DFT results

Formula & Symmetry & Case & experiment & Functional & Remark & Result \\
\hline
SnCuAs & P6_3mc & - & - & DFT-r2SCAN & - & atomic volume 22.3 A^3/atom \\
AlIn3P3As & Amm2 & under biaxial strain of +2.4% in the (010) plane, other dimensions fixed & - & r²SCAN+D3(BJ)-ATM & without LO-TO splitting & ω_max(Γ) 383 cm⁻¹ \\
CaAgCsTe2 & I-4m2 & - & - & BLYP & - & theoretical electronic band gap 1.78 eV \\
Au2Hf & P6/mmm & - & - & DFT-r2SCAN & - & density of states within about 0.2 eV of the Fermi energy 0.441 states/eV per atom; Fermi-surface average of vF 6.648 10⁵ m/s \\
ScCa2BiO6 & R3 & - & - & DFT-PBEsol & without LO-TO splitting & ω_max(Γ) 653 cm⁻¹ \\
InTi3B & Pm-3m & - & - & PET-OMat-S (machine-learned potential) & - & bulk modulus 125 GPa \\
Li2Ag2TiS4 & I-42m & - & - & DFT-PBEsol & - & reciprocal of the direction-averaged inverse hole effective mass 0.743 m₀; G_Hill 17.03 GPa; Young's modulus E in the Hill approximation 43.76 GPa; c11 84.99 GPa; c12 29.41 GPa; c13 20.98 GPa \\
Sr2HfAlO6 & Fm-3m & - & - & PET-OMAD-S (machine-learned potential) & without LO-TO splitting & ω_max(Γ) 794 cm⁻¹ \\
LiScNiPb & F-43m & - & - & DFT-r2SCAN & doubtful & average electronic part of the relative permittivity 22.63; directionally averaged long-wavelength refractive index 4.758 \\
ordered In0.25Al0.75As & Pmm2 & in the unit cell of InAl3P4 & - & DFT-r2SCAN & - & frequency of the lowest Γ-point optical mode (negative values denote imaginary frequencies) 53.32 cm⁻¹; average electronic part of the relative permittivity 8.522; directionally averaged long-wavelength refractive index 2.919 \\
Ni6ZrP4 & P-6m2 & - & - & DFT-r2SCAN & - & atomic volume 11.9 A^3/atom \\
SrIn2I4 & C2/m & -1.6% biaxial strain in the (010) plane & - & r²SCAN+rVV10 & - & distance from I to its farthest first-shell neighbor 3.626 angstrom; strain perpendicular to the (010) plane 1.406 % \\
Nb2Ti2N3 & C2/m & - & - & HISS & - & theoretical electronic band gap 0.00 eV \\
TiCrSi3C5 & P3m1 & (0001) in-plane biaxial strain of -1% & - & r²SCAN+SOC & - & max. atomic spin moment ms 2.163 μ_B; max. abs. orbital moment on a single atom 0.016 μ_B \\
ordered Ga0.8Al0.2N & Imm2 & - & Ga0.8Al0.2N (alloy, P63mc): optical gap = 3.88 eV (film, 298 K, n-type, on sapphire, transmission cut-off near 320 nm, optical transmission) & DFT-PBEsol & - & theoretical electronic band gap 2.08 eV \\
Zn2Mg2S3Se & Pm & uniaxial strain ε = -1.6% along [010] & - & DFT-r2SCAN & without LO-TO splitting & ω_max(Γ) 355 cm⁻¹ \\
InMo3 & Pm-3n & - & - & N12 & - & atomic volume 16.3 A^3/atom \\
Zn2Ca2O2SeTe & P3m1 & - & - & DFT-r2SCAN & - & theoretical electronic band gap 1.43 eV \\
Mg3Ca5Si4 & P-43m & - & - & DFT-HSE06 & - & atomic volume 26.8 A^3/atom \\
Mg3Rb2GeP4 & C222 & - & - & DFT-r2SCAN & - & a 5.989 angstrom; unit-cell parameter b 14.33 angstrom; lattice parameter c 5.993 angstrom; density 2.843 g/cc; nearest-neighbor distance averaged over all atoms 2.694 angstrom; average distance from Rb to its 20 nearest neighbors 3.998 angstrom \\
RuW4Ta & Cmm2 & - & - & PBEsol+SOC & doubtful: it includes the strain energy of another functional's geometry & ΔEf 0.03 eV/atom \\
MnSr2O2Cl2 & I4/mmm & - & - & DFT-HSE06 & - & magnetic moment per atom 0.71 μB per atom \\
NbTe2 & P6_3/mmc & - & - & optB88-vdW & doubtful: the pseudopotential, basis or grid may have caused an error & frequency of the lowest Γ-point optical mode (negative values denote imaginary frequencies) -25.69 cm⁻¹ \\
CdZnSSe & Cm & under biaxial strain of +1% in the (001) plane, other dimensions fixed & Cd0.5Zn0.5S0.5Se0.5 (wurtzite, P63mc): band gap = 2.45 eV (film, 300 K, optical transmission) & HISS & - & theoretical minimum direct energy gap 2.499 eV \\